1. SnS2 (I-42d): PET-OMAD-S (machine-learned potential) volume per atom 27.4 Å³ per atom
2. La5YIn2N2 (I4/mmm): SevenNet-0 (machine-learned potential) (remark: without LO-TO splitting) maximum zone-center phonon frequency (no LO-TO splitting) 393 cm^-1
3. BaBiO2I (I4mm), shear strain of +2.25% between the [100] and [001] directions: M08-HX calculated bandgap energy 5.55 eV
4. BaHfSiO5 (C2/c): r2SCAN static dielectric constant ε_0 19.7
5. β-NaFeO2-type magnesium silicon nitride, (001)-plane biaxial strain: -0.8%: r2SCAN+D4 volume per atom 10.4 Å³ per atom
6. ordered InP0.2As0.4Sb0.4 (Imm2): PET-OMat-S (machine-learned potential) bulk modulus 44 GPa
7. LaCu4Pd (F-43m): PET-MAD-S 1.6 (machine-learned potential) softest optical mode frequency at q = 0 (negative if unstable) 81.94 cm^-1
8. beta-silicon nitride, uniaxial strain ε = -1.5% along [11-20]: PBEsol strain energy per atom 2.280 meV/atom, uniaxial stress σ (positive in tension) -4.601 GPa
9. LiSnF3 (R3m), lattice parameters set to LiGeF3 values: LDA calculated bandgap energy 3.46 eV
10. MnCoP4 (P2/m), lattice parameters set to MnRuP4 values: TM density of states within about 0.2 eV of the Fermi energy 0.243 states/eV per atom, spin polarization near E_F -51.95 %, maximum atom-resolved spin moment 0.687 μB
11. SnPbCdO2Cl2 (Cm): r2SCAN+rVV10 directional harmonic mean hole mass ⟨1/m_h*⟩⁻¹ 1.469 m0, highest Γ-point phonon frequency of the simulation cell 473.4 cm^-1, enthalpy of mixing ΔH_mix from the C2/m end members Sn2CdO2Cl2 and Pb2CdO2Cl2 -6.022 meV/atom
12. ordered MgS0.5Te0.5 (I-42d): PBEsol+D3 calculated bandgap energy 2.54 eV
13. BaCu2O2 (I4_1/amd): HSE06 volume per atom 16.6 Å³ per atom; vs experimental value: volume = 16.48 Å³/atom (diffraction)
14. tellurium dioxide (Fdd2): r2SCAN (remark: without LO-TO splitting) maximum zone-center phonon frequency (no LO-TO splitting) 762 cm^-1; vs experimental value: TeO2 (alpha-TeO2 tetragonal, P41212): highest zone-centre phonon = 784 cm⁻¹ (single crystal, polarized Raman)
15. ordered MgSiP0.5Sb0.5As (C2), (001)-plane biaxial strain: +3%: vdW-DF3-opt1 calculated smallest valence-to-conduction band gap at the same k-point 0.923 eV
16. α-beryllium oxide, (10-10)-plane biaxial strain: -1%: r2SCAN volume per atom 6.8 Å³ per atom; vs experimental value: unstrained BeO (P63mc): volume = 6.90 Å³/atom (diffraction)
17. RbO3Cl (R3m): r2SCAN volume per atom 17.1 Å³ per atom; vs experimental value: volume = 17.51 Å³/atom (diffraction)
18. PbZn3Te4 (P-43m): PET-OMat-S (machine-learned potential) formation energy -0.34 eV atom⁻¹
19. Pb2SnS2Te (P-3m1): PET-OMAD-S (machine-learned potential) softest optical mode frequency at q = 0 (negative if unstable) 21.23 cm^-1
20. CuAl2-type AgIn2: vdW-DF-cx volume per atom 22.0 Å³ per atom; vs experimental value: volume = 22.17 Å³/atom (diffraction)
21. ordered Ba0.5Sr1.5MgP2 (Cm): GW (G₀W₀@r2SCAN) calculated bandgap energy 2.13 eV
22. copper germanium sulfide (Imm2): PBEsol density of states within about 0.2 eV of the Fermi energy 0.097 states/eV per atom
23. BeMg2CdTe4 (P-42m): PBEsol static dielectric constant ε_0 9.3
24. Ti2ZnGe (I4/mmm): mBEEF density of states within about 0.2 eV of the Fermi energy 0.621 states/eV per atom, mean magnitude of the group velocity on the Fermi surface 3.929 10⁵ m/s